Computed values

- Ba4SeSTe2 [Pmm2]: PET-OMat-S (machine-learned potential) V/N 40.0 Å3/atom
- monoclinic yttrium selenide fluoride (YSeF) [C2/m, no. 12]: DFT-PBEsol V/N 20.7 Å3/atom [expt.: YSeF (Pnma): volume 21.28 Å³/atom (diffraction)]
- monoclinic ScInNb2O8 [P21, no. 4], 2 + 2 superlattice: DFT-HSE06 V/N 11.8 Å3/atom
- tetragonal SrCaF4 [P4/mmm, no. 123], 3 + 3 superlattice: DFT-r2SCAN V/N 14.8 Å3/atom
- Pd4AgAuSn2 [P4/mmm], 1 + 1 superlattice: DFT-r2SCAN V/N 16.8 Å3/atom
- MgZrNi4 [F-43m]: rVV10 V/N 13.7 Å3/atom
- tetragonal LaTiGe [P4/nmm, no. 129]: DFT-PBEsol V/N 22.3 Å3/atom
- MnP-type palladium monogermanide: r2SCAN+SOC V/N 16.1 Å3/atom [expt.: volume 15.75 Å³/atom (diffraction)]
- tetragonal Cr6CuPt [P-4m2, no. 115], 2 + 2 superlattice: SevenNet-0 (machine-learned potential) V/N 12.1 Å3/atom
- orthorhombic SrAuSn2 [Cmcm, no. 63]: DFT-r2SCAN V/N 27.7 Å3/atom
- tetragonal BaPtSnGe2 [I4mm, no. 107]: DFT-r2SCAN V/N 23.5 Å3/atom
- tetragonal titanium(IV) oxide (TiO2) [I41/amd, no. 141]: DFT-r2SCAN V/N 24.3 Å3/atom [expt.: TiO2 (P42/mnm): volume 10.38 Å³/atom (diffraction)]